Simulation summary

Q: What does r2SCAN meta-GGA give for Na4Co7O16 [P2_1, monoclinic] (remark: doubtful: the gap is so narrow that the bands may be inverted)?
A: The hole mass (harmonic mean over directions) is 5.257 m_e.

Q: What does PBEsol+DMFT give for Ti3Pd2PtIn3 [P-62m, hexagonal] (+2.4% uniaxial strain along [0001])?
A: The largest lasting moment of a d shell in the paramagnet is 0.446 μB, the largest instantaneous moment of a d shell is 1.683 μB and the mass enhancement of the quasiparticles is 1.486.

Task: estimate the MACE-MPA-0 (machine-learned potential) result for Cs-I.
Answer: bulk modulus 31 GPa
Measurements on it find a bulk modulus of 2.1 GPa (bcc).

Task: estimate the DFT-LDA result for CeCoGeH [P4/nmm, tetragonal] (remark: doubtful: the average over energy may be far from the value at the Fermi level itself, and can even change the other way).
Answer: density of states within about 0.2 eV of the Fermi level 1.460 states/eV per atom

Task: estimate the MACE-MPA-0+D3(BJ) (machine-learned potential) result for LiAg2Cl3 [Fmmm, orthorhombic].
Answer: volume 19.9 Å³/atom

Q: What does HSE06 hybrid DFT give for TiZr3S6Se2 [R-3m, rhombohedral]?
A: The median energy of the optical transitions is 3.723 eV.

Q: What does PET-MAD-S 1.6 (machine-learned potential) give for RaAgSH [P4/nmm]?
A: The elastic constant C44 is 19.21 GPa, the Poisson's ratio (Hill average) is 0.327, the longitudinal speed of sound in a polycrystal is 3.172 km/s, the transverse speed of sound in a polycrystal is 1.608 km/s and the elastic Debye temperature is 188.7 K.

Task: estimate the r2SCAN meta-GGA result for CsLuCl2Br2 [R3m].
Answer: density 4.427 g/cm³, mean distance to the nearest neighbour 2.870 Å, lattice constant a 5.079 Å, lattice constant c 27.13 Å and mean distance from the Lu site to its 8 nearest neighbours 2.892 Å

Q: What does DFT (PBEsol) give for Ti2Mo8AlNi [P-1, triclinic]?
A: The density of states within about 0.4 eV of the Fermi level is 0.969 states/eV per atom, the shear modulus (Hill average) is 76.72 GPa, the Young's modulus (Hill average) is 205.5 GPa, the Poisson's ratio (Hill average) is 0.340, the longitudinal speed of sound in a polycrystal is 5.988 km/s and the transverse speed of sound in a polycrystal is 2.952 km/s.

Q: What does TASK give for La2TaNbO8 [C2, monoclinic] (+1.6% biaxial strain in the (100) plane, other dimensions held)?
A: The mean electron mass is 2.72 m_e.

Task: estimate the DFT (PBEsol) result for CaCoS2O8 [C2/m, monoclinic] (-0.5% uniaxial strain along [100]).
Answer: net moment 0.25 μB/atom

Task: estimate the DFT-LDA result for SnS2 [R-3m, rhombohedral].
Answer: calculated band gap 1.10 eV
As measured, SnS2 (P-3m1) has a band gap of 2.28 eV (single crystal, XPS and inverse photoemission).